Simulation summary

According to PBEsol, a neutral vacancy on the scandium sublattice (V_Sc) in orthorhombic ScCoH₃ [Cmcm] (40-atom simulation cell, with respect to the elemental phases) has an E_form of 4.65 eV. At the mBEEF level, a (112̄0)-oriented surface of rhombohedral ScAgTe₂ [R3m] (8.4 Å slab) shows a conduction band minimum below the vacuum level of 4.32 eV. At the r²SCAN+rVV10 level, an ultrathin sheet of monoclinic ordered W₀.₆Mo₀.₄S₁.₂Se₀.₈ [Cm] (1L) (remark: doubtful: it includes the strain energy of another functional's geometry) shows a heat of formation of -0.80 eV atom⁻¹. According to r²SCAN-L, a neutral hydrogen interstitial defect (Hᵢ) in rhombohedral ordered Ga₀.₅Al₀.₅Bi [R3m] (28-atom simulation cell) has an electronic density of states near the Fermi level (within about 0.4 eV) of 0.124 states/eV per atom. According to PBEsol, monoclinic K₂Hg₂SO₃Cl₄ [P2₁/m] has a computed largest Eg near the Fermi energy of 2.289 eV and a computed E_LUMO − E_HOMO of 2.289 eV. At the r2SCAN level, an antimony atom occupying a germanium lattice site (Sb_Ge) (site 4 of 7) in orthorhombic SnGe₅ [Pmm2] (1 out of 20) shows a unit cell dimension a of 4.179 angstrom, a unit-cell edge length b of 12.49 angstrom, a c lattice constant of 5.882 angstrom, a doped-site bond distance d_avg, averaged over the 4 nearest neighbours of 2.666 angstrom and a change in average atomic volume of 3.273 %. According to N12, a neutral vacancy on the silver sublattice (V_Ag) in tetragonal Au₂Ag [I4₁/amd] (Au-rich case, periodic cell with 24 atoms) (remark: doubtful: it includes the strain energy of another functional's geometry) has an E_form of 0.88 eV. At the HSE06 level, Zn substituting for B in LiBaBO3 [P21/c] (1 in 8) shows a unit cell dimension a of 6.576 angstrom, a unit-cell edge length b of 7.176 angstrom, a c lattice constant of 7.496 angstrom, a doped-site bond distance d_avg, averaged over the 3 nearest neighbours of 1.794 angstrom and a change in average atomic volume of 2.780 %. At the r2SCAN level, a (100)-oriented surface of orthorhombic TaRh₂ [Cmmm] (7.8 Å slab) shows a work function of 4.60 eV. According to HISS+SOC, the (11-20) surface of TlCdAsBr6 [P312] (6.9 Å film) has an ionization energy of 7.63 eV. According to LDA, a (0001)-oriented surface of hexagonal Ru₄Rh₃ [P6₃/m] (10.7 Å slab) has a work function of 5.28 eV. At the HSE06 level, a neutral Ti vacancy in Ti4GeSi [P4/mcc] (24-atom cell, from the pure elements) (remark: doubtful: it includes the strain energy of another functional's geometry) shows an E_form of 4.22 eV. According to HISS, a molybdenum atom occupying a niobium lattice site (Mo_Nb) in trigonal TiTa₆Nb₂ [P3̄m1] (1 out of 8) has an electronic density of states near the Fermi level (within about 0.4 eV) of 0.968 states/eV per atom. According to TASK, a (001)-oriented surface of tetragonal magnesium monosulfide [P4₂/mnm] (10.2 Å slab) has a conduction band minimum below the vacuum level of 0.73 eV. At the HSE06 level, tetragonal K₂Mg₂AsBi [P4mm] shows a Voigt–Reuss–Hill shear modulus of 16.71 GPa, a Young's modulus (Voigt–Reuss–Hill average) of 40.87 GPa, an elastic constant C11 of 59.78 GPa, an elastic constant C12 of 7.71 GPa, an elastic constant C13 of 13.33 GPa and an elastic constant C33 of 36.39 GPa. At the r2SCAN level, rhombohedral ordered Sn₀.₂Ge₀.₈S₀.₂Se₀.₈ [R3m] shows an average electron effective mass of 0.24 m_e. At the r2SCAN level, a sulfur atom occupying an arsenic lattice site (S_As) (site 1 of 2) in orthorhombic In₄NAs₃ [Amm2] (1 out of 12) shows a substitution energy of -1.11 eV. At the LDA level, a (110)-oriented surface of full-Heusler MnCu₂In (8.6 Å slab) (remark: doubtful: it includes the strain energy of another functional's geometry) shows a surface energy γ of 1.54 J/m^2. At the r2SCAN level, a (010)-oriented surface of orthorhombic YWO₄ [Cmmm] (6.9 Å slab) shows a computed energy gap of 0.00 eV. At the HSE06 level, a neutral vacancy on the strontium sublattice (V_Sr) in cubic Sr₂RuAlO₆ [Fm3̄m] (40-atom simulation cell) (remark: not the ground state) shows a computed largest Eg near the Fermi energy of 1.114 eV, a computed E_LUMO − E_HOMO of 0.000 eV, a total magnetic moment per cell of 10 Bohr magnetons and a maximum site-projected spin moment of 1.806 Bohr magnetons. At the r2SCAN level, Hf substituting for W in WRu2 [C2/c] (1 in 16) shows a unit cell dimension a of 5.409 angstrom, a unit-cell edge length b of 5.408 angstrom, a c lattice constant of 12.14 angstrom, a doped-site bond distance d_avg, averaged over the 12 nearest neighbours of 2.814 angstrom and a change in average atomic volume of 0.639 %. At the PBEsol level, N substituting for P in Sc6P2Te3S [P-1] (1 in 6) shows a substitution energy of 0.27 eV. At the MACE-MPA-0 (machine-learned potential) level, monoclinic ordered TaPtSi₀.₅Ge₀.₅ [Pm] shows an elastic-constant Debye temperature TD of 245.0 K. At the MS1 level, the (100) surface of Nb8Ir [I4/mmm] (4.8 Å film) shows a work function of 3.68 eV. At the HSE06 level, a sulfur atom occupying a carbon lattice site (S_C) (6-fold site) in rhombohedral tetraaluminium tricarbide [R3̄m] (1 out of 21) shows a computed largest Eg near the Fermi energy of 1.667 eV and a computed E_LUMO − E_HOMO of 0.000 eV. Experiment gives undoped Al4C3 (R-3m) a band gap of 2.3 eV (single crystal, optical absorption). According to SCAN, a (010)-oriented surface of orthorhombic RaAg₂SnS₄ [I222] (14.5 Å slab) has an ionization energy of 5.64 eV. At the LDA level, a neutral vacancy on the oxygen sublattice (V_O) (next to 1 Rh) in trigonal Ba₃Rh₂BiO₉ [P3̄m1] (30-atom simulation cell) shows a total magnetic moment per cell of 3.998 Bohr magnetons and a maximum site-projected spin moment of 0.749 Bohr magnetons. At the r2SCAN level, orthorhombic Pt₅NiGeSi₂ [Amm2] shows an electronic density of states near the Fermi level (within about 0.2 eV) of 0.220 states/eV per atom. At the HSE06 level, a neutral In vacancy (site 4 of 6) in In6GaAlN8 [Pm] (32-atom cell, from the pure elements) (remark: doubtful: it includes the strain energy of another functional's geometry) shows an E_form of 6.26 eV. At the LDA level, an antimony atom occupying a phosphorus lattice site (Sb_P) (site 3 of 3) in tetragonal Ca₂AgCu₃P₄ [P4̄m2] (doped with 25% antimony) (remark: doubtful) shows a refractive index at a wavelength of 589 nm of 3.110. At the MS-B86bl level, an antimony atom occupying a tin lattice site (Sb_Sn) in rhombohedral Sr₄SnO₆ [R3̄c] (1 out of 4) shows a computed largest Eg near the Fermi energy of 2.713 eV and a computed E_LUMO − E_HOMO of 0.047 eV. According to HSE06, the (100) surface of Ni3Al [Pmmn] (8.1 Å film) has a work function of 4.84 eV.